Simulation summary

Calculations on BO$_{3}$Tl$_{3}$ [#176] with optB86b-vdW yield a volume of 20.0 Å³/atom. As measured, it has a volume of 20.09 Å³/atom (diffraction).
Calculations on Na2ZrO3 [C2/c] with r2SCAN+rVV10 yield a magnetic moment of 0.00 μB/atom.
With r²SCAN, we obtain for V3Pt [P4/mmm] a volume of 13.8 Å³/atom. Experimentally, V3Pt (Pm-3n) has a volume of 13.95 Å³/atom (diffraction).
Calculations on Ca2Cu2Br [P63/mmc] with r2SCAN+rVV10 yield a volume of 23.5 Å³/atom.
With r²SCAN, we obtain for LaLuRu$_{2}$Sc$_{4}$ [#8] (remark: the magnetic order is undecided) a magnetic moment of 0.04 μB/atom.
Calculations on O$_{6}$Sn$_{2}$SrZn [#146] with HSE06 yield a calculated band gap of 3.08 eV.
With the Bethe-Salpeter equation (on r2SCAN's bands, from G0W0's gap), we obtain for K$_{2}$NaO$_{4}$P [#121] (gap: G0W0) a calculated photon energy of the first bright exciton (counted from G0W0's gap) of 6.97 eV.
With vdW-DF-cx, we obtain for PdPtTe$_{2}$ [#160] a formation energy of -0.28 eV/atom.
Calculations on Bi$_{2}$Cu$_{2}$Th [#164] with r²SCAN yield a density of 10.20 g/cm³, an energy above competing phases of 201 meV/atom, a cohesive energy of 3.86 eV/atom and a states at Fermi level of 0.314 per eV per atom.
With r2SCAN+rVV10, we obtain for BeF$_{2}$ [#175] a lowest optical vibration at Γ of 28 cm⁻¹ and a highest vibration at Γ, with the longitudinal shift of 981 cm⁻¹.
With r²SCAN, we obtain for AsSiV [#129] a formation energy of -0.46 eV/atom.
Calculations on CHAsO [#156] with HSE06 yield a calculated band gap of 3.54 eV.
Calculations on LaPRh [#194] with PBEsol, at 300 K with vibrations yield a volume at 300 K with vibrations by PBEsol of 20.16 Å³ per atom.
With a learned potential, on a structure that the potential relaxed and DFT didn't, we obtain for Cl$_{2}$CuY$_{2}$ [#164] a volume by a learned potential, on a structure that it relaxed and DFT didn't of 24.81 Å³ per atom, a formation energy by a learned potential, on a structure that it relaxed and DFT didn't of -1.424 eV per atom and an energy above rivals by a learned potential, on a structure that it relaxed and DFT didn't of 106 meV per atom.
With r²SCAN, we obtain for Al$_{2}$Ba [#227] a density of 4.13 g/cm³, an energy above competing phases of 60 meV/atom, a cohesive energy of 3.31 eV/atom and a states at Fermi level of 0.52 per eV per atom.
With r²SCAN, we obtain for Ba$_{3}$In$_{2}$N$_{4}$ [#52] (remark: without LO-TO splitting) a highest zone-center phonon of 540 cm-1.